- Sn2TiS2Se4 (space group P-3m1), -1.5% biaxial strain in the (0001) plane: MACE-MPA-0+D3(BJ) (machine-learned potential) (remark: without LO-TO splitting) highest optical phonon frequency at Γ 315 1/cm
- CoFeNbSi (space group F-43m, cubic): HSE06 net magnetic moment μ 0.50 μB/atom
- InCu5 (space group C2/m, monoclinic), +1.5% isotropic strain within the (001) plane: LDA cell volume per atom 12.6 Å3/atom
- PtCu3Ag2 (space group P-3m1): HSE06 second-order elastic constant C33 195.5 GPa, second-order elastic constant C44 34.72 GPa, Hill-averaged Poisson ratio 0.333, polycrystalline longitudinal sound velocity 4.106 km s⁻¹, transverse elastic wave velocity in the polycrystal 2.057 km s⁻¹, Debye characteristic temperature from elastic data 281.4 K
- ordered In0.5Ga0.5P (space group Cmmm, orthorhombic), pressurized to 6 GPa: HSE06 calculated minimum direct band gap 1.863 eV; vs lab value: In0.5Ga0.5P (alloy, F-43m) at ambient pressure: band gap = 1.9 eV (295 K)
- AlOsMn (space group P4/nmm, tetragonal), uniaxially strained by -1% along [100]: r2SCAN length of lattice vector c 9.410 angstrom, density 12.06 g/cm^3, avg. NN distance r_NN 2.495 angstrom, minimum distance from Al to its nearest neighbors 2.487 angstrom, maximum distance from Al to its first-shell neighbors 2.839 angstrom, average strain perpendicular to the loading direction 0.349 %
- Ti2TaW3 (space group Cmmm): HSE06 lowest optical phonon frequency at Γ (imaginary shown as negative) 77.67 1/cm
- In4CuAu (space group I422, tetragonal): HSE06 calculated electronic band gap 0.00 eV